Calculated properties

Q: What does DFT-LDA give for RhAsSe in P213 (at 10 GPa)?
A: The V/N is 16 Å³ per atom.

Q: What does PET-OMAD-S (machine-learned potential) give for Sr₂Ca₂Zn₂P₂BiSb in No. 8?
A: The bulk modulus K is 41 GPa.

Task: estimate the DFT (PBEsol) result for Sn₃Si₂Ge in No. 44 (-1.5% (001) biaxial strain) (remark: without LO-TO splitting).
Answer: highest Γ-point phonon frequency 388 cm⁻¹

Task: estimate the HSE06 hybrid DFT result for Al₂Pt in No. 140 (lattice fixed to that of Al₂Cu).
Answer: computed energy band gap 0.0 eV
Experiment gives unstrained Al2Pt (Fm-3m) a band gap of 0 eV (a metal, no gap).

Q: What does PBEsol+U give for SrRhSi in No. 129?
A: The average DOS within approximately ±0.2 eV of the Fermi level is 0.510 states/eV per atom.

Task: estimate the r2SCAN+rVV10 result for Rh₅Au in No. 123.
Answer: V/N 14 Å³ per atom

Q: What does r2SCAN meta-GGA give for AuAlTe₂ in No. 122 (remark: without LO-TO splitting)?
A: The highest Γ-point phonon frequency is 310 cm⁻¹.

Q: What does DFT-LDA give for In₃AlP₃As in No. 160 (lattice fixed to that of In₃AlP₃Sb)?
A: The computed energy band gap is 0.4 eV.

Q: What does HSE06 hybrid DFT give for Sc2HfC2 in Immm?
A: The Debye temperature derived from elastic moduli is 556.1 K.

Q: What does HSE06+D3(BJ) give for ZrPt₂SSe₅ in No. 156 (under uniaxial strain of +2.25% in the [0001] direction)?
A: The average DOS within approximately ±0.2 eV of the Fermi level is 0.089 states/eV per atom, the E(ε) − E(0) is 1.439 meV per atom and the uniaxial tensile stress (negative in compression) is 0.994 GPa.

Task: estimate the r2SCAN+D3(BJ) result for CdCl₂ in No. 166 (remark: doubtful).
Answer: length of lattice vector c 35.02 Å

Q: What does DFT (PBEsol) give for ordered Cd₀.₂₅Zn₀.₇₅S in No. 160 (at a pressure of 6 GPa)?
A: The computed energy band gap is 1.7 eV.
As measured, Cd0.25Zn0.75S (alloy, P63mc) has a band gap of 3.2 eV (film, optical absorption).